DFT results

Compound & Space group & Case & Method & Compression modulus [GPa] & measured \\
\hline
KLuF4 & #166 & - & PBEsol & 61 & - \\
NaBiO3 & #12 & - & PBEsol & 54 & - \\
Zr4Ge3Sn & #156 & - & PET-MAD-S 1.6 (machine-learned potential) & 96 & - \\
Mg3Cd4HgTe8 & #6 & - & MACE-MPA-0 (machine-learned potential) & 34 & - \\
Pd & - & - & PW91 & 167 & bulk modulus = 180.8 GPa (300 K) \\
RbYCdN2 & #115 & - & PET-MAD-S 1.6 (machine-learned potential) & 42 & - \\
ZrPtSe4 & #10 & - & SevenNet-0+D3(BJ) (machine-learned potential) & 61 & - \\
YSc2N3 & C2/m & C2/m order with 50% unlike pairs & PET-OMAD-S+D3(BJ) (machine-learned potential) & 194 & - \\
w-BAs & - & - & MS2 & 148 & BAs (zinc blende, F-43m): bulk modulus = 148 GPa \\
Zn6S2Se3Te & #156 & - & Stillinger-Weber (force field) & 86 & - \\
B2 AgMg & #221 & keeping the AgCd lattice & PBE & 52 & unstrained AgMg (beta', Pm-3m): bulk modulus = 68.6 GPa (single crystal, 77 K, from single-crystal elastic constants) \\
CuZn2O3 & #8 & - & SevenNet-0 (machine-learned potential) & 128 & - \\